First-principles data

With PBEsol, we obtain for Ca3Zn (Pnma) (remark: without LO-TO splitting) a highest zone-center phonon frequency of 176 cm-1.

Calculations on Ca2CoCuO4 (Cmmm) with r2SCAN+rVV10 (remark: doubtful) yield a formation energy of -2.03 eV/atom.

With r2SCAN+SOC, we obtain for LaPdAuAg(11-20) surface (R3m) (t_film = 4.6 Å) (remark: doubtful) a work function of 4.09 eV.

Calculations on a Ga-on-Ge substitution (Ga_Ge) (site 6 of 6) in Ge11C (C2) (substituted fraction x = 1/22) with PBEsol yield a substitution energy of 0.00 eV.

With LDA, we obtain for Ni4Zn3Ge(100) surface (I4/mmm) (t_film = 5.7 Å) (remark: doubtful: it includes the strain energy of another functional's geometry) a surface energy of 2.23 J/m2.

With PET-OMat-S (machine-learned potential), we obtain for In substituting for Cr in beta-Cr2N (P-31m) (1 in 18) a substitution energy of 3.01 eV.

Calculations on hexagonal vanadium diboride with r2SCAN+D3(BJ)-ATM yield a density of states within about 0.2 eV of the Fermi level of 0.379 states/eV per atom and a mean Fermi velocity of 5.148 10⁵ m/s.

Calculations on HfPt2Au(110) surface (P4/mmm) (t_film = 12.2 Å) with LDA (remark: doubtful: it includes the strain energy of another functional's geometry) yield a surface energy of 1.64 J/m2.

With r2SCAN, we obtain for a W-on-Zn substitution (W_Zn) (site 2 of 2) in α-zinc orthovanadate (substituted fraction x = 1/6) a substitution energy of 1.53 eV.

With MACE-MPA-0 (machine-learned potential), we obtain for Zr substituting for Nb in Ta2NbCN2 (P3m1) (1 in 4) a substitution energy of -0.53 eV.

Calculations on Ru substituting for Sr (17-fold site) in beta-Sr2SiO4 (P21/c) (1 in 8) with PBEsol yield a net spin moment of the cell of 4 μB and a largest spin moment on one atom of 2.677 μB.

When TlO4Cl (Pnma) is measured, the volume is 17.02 Å³/atom (diffraction). With HSE06, we obtain for orthorhombic TlO4Cl (Pnma) a volume of 18.0 Å³/atom.

With HISS, we obtain for Au7In6Sb2(0001) surface (P-3m1) (t_film = 18.7 Å) (remark: doubtful: it includes the strain energy of another functional's geometry) a surface energy of 0.35 J/m2.

Calculations on SrIr2Si2(100) surface (I4/mmm) (t_film = 12.3 Å) with TASK yield a work function of 3.78 eV.

Calculations on YZr2Ga (Cmcm) with HSE12s yield a density of states within about 0.2 eV of the Fermi level of 0.952 states/eV per atom.

With PBEsol, we obtain for a neutral vacancy on the Mn sublattice (V_Mn) in BaYMn4P4 (P4/mmm) (40-atom simulation cell) a density of states within about 0.4 eV of the Fermi level of 0.714 states/eV per atom, a spin polarisation near the Fermi level of -18.70 %, a net spin moment of the cell of 20.21 μB and a largest spin moment on one atom of 1.784 μB.